DFT results

| crystal | space group | case | theory | remark | result | experiment |
|---|---|---|---|---|---|---|
| InS<sub>3</sub> | P1, triclinic | - | rSCAN | - | electron band mass 0.42 m₀ | - |
| BaZn3Al | I4mm | - | DFT-r2SCAN | - | average DOS within approximately ±0.2 eV of the Fermi level 0.558 states/eV per atom; isotropically averaged Drude plasma energy 4.931 eV; basal-plane Drude plasma energy ħω_p 4.925 eV; intraband plasma frequency ω<sub>p</sub> (E ∥ c) 4.943 eV; orientation-averaged ρλ product 13.94 10⁻¹⁶ Ω m²; in-plane ρ<sub>0</sub> × λ (⊥ c) 13.04 10⁻¹⁶ Ω m² | - |
| cubic RbMgCl<sub>3</sub> | - | +1% biaxial strain parallel to (110) | DFT-r2SCAN | - | mean atomic volume 25 A^3/atom | unstrained RbMgCl3 (P63/mmc): volume = 25.54 Å³/atom (diffraction) |
| cubic spinel Ge<sub>3</sub>N<sub>4</sub> | - | - | TM | - | mean atomic volume 10 A^3/atom | - |
| In4NAs3 | Pmm2 | on the lattice of In4NP3 | HSE03+SOC | - | average DOS within approximately ±0.2 eV of the Fermi level 0.021 states/eV per atom | - |
| Cd<sub>2</sub>ZnSe<sub>2</sub>Te | I-4m2, tetragonal | - | DFT-PBEsol | - | bulk elastic modulus 51 GPa | - |
| Zr<sub>5</sub>Ru<sub>3</sub> | P4/mmm, tetragonal | - | DFT-HSE06 | - | average DOS within approximately ±0.2 eV of the Fermi level 0.512 states/eV per atom | - |
| NbIrCo<sub>2</sub> | P4/mmm, tetragonal | -1.6% biaxial strain parallel to (110) | DFT-r2SCAN | - | min. optical phonon freq. at Γ (imag. as negative) 160.1 cm⁻¹; electron-phonon coupling parameter 0.221; electron mean free path at 300 K 12.86 nm | - |
| La<sub>4</sub>O | Pm-3m, cubic | - | LDA (VWN) | - | average DOS within approximately ±0.4 eV of the Fermi level 1.162 states/eV per atom | - |
| ZrCu<sub>2</sub>Zn | Fm-3m, cubic | - | DFT-PBEsol | without LO-TO splitting | ω<sub>max</sub>(Γ) 224 cm⁻¹ | - |
| TiCoBi | F-43m, cubic | - | PET-OMAD-S (machine-learned potential) | - | bulk elastic modulus 131 GPa | - |
| LaW2Si2C | P4/mmm | - | HISS+SOC | - | average DOS within approximately ±0.4 eV of the Fermi level 0.264 states/eV per atom | - |